[r²SCAN] trigonal KScW2O8 (P-3m1) (remark: without LO-TO splitting): maximum zone-center phonon frequency (no LO-TO splitting) = 1018 1/cm
[optB86b-vdW] monoclinic TaTe3 (P2_1/m): ΔHf = -0.23 eV per atom
[r²SCAN] orthorhombic LiNO2 (Imm2): net magnetization = 0.00 μ_B/atom
[HSE] rhombohedral Li2VSbO6 (R3): theoretical bandgap energy = 3.16 eV
[HSE] cubic Cs2AgInCl6: theoretical min. direct gap = 2.59 eV, volumetric mass density = 3.91 g cm⁻³, decomposition energy (negative if stable) = -8 meV/atom
[a learned potential, quasi-harmonic to first order, on a structure that the potential relaxed and DFT didn't] orthorhombic Y2Os3Al7Si2 (Cmcm): coefficient of linear thermal expansion parallel to c at room temperature (machine learning force field) = 7.0 ppm/°C
[r²SCAN+rVV10] orthorhombic LiTlC4 (Immm): ΔHf = 0.03 eV per atom
[PBE, for the best-conducting or the mean polarisation] rhombohedral Li2Mg2In (R-3m), wavelength: 250, thickness: 10: lowest plasmon excitation energy (polarization-averaged or polarized along the best-conducting direction) = 10.45 eV
[r²SCAN] tetragonal MnIrGa (I-4m2): net magnetization = 0.00 μ_B/atom
[GGA-PBEsol] LiCu2Si2 (I4/mmm): volumetric mass density = 4.39 g cm⁻³, D(EF) = 0.34 per eV per atom
[r²SCAN+rVV10] triclinic BaGe3Se6 (P1): volume = 27.9 Å^3/atom
[r²SCAN] LaThBe4C4 (P4/mmm): ΔHf = -0.20 eV per atom
[r²SCAN] tetragonal KYSi (P4/nmm): volumetric mass density = 2.51 g cm⁻³, decomposition energy (negative if stable) = 238 meV/atom, cohesive energy = 3.58 eV per atom
[r²SCAN] Ra2BiNbO6 (R-3): volume = 16.3 Å^3/atom
[r²SCAN] cubic Li2AuSn (F-43m): volume = 17.0 Å^3/atom; vs expt.: volume 16.68 Å³/atom (diffraction)
[HSE] monoclinic Rb3GeOS2 (C2/m): theoretical min. direct gap = 3.38 eV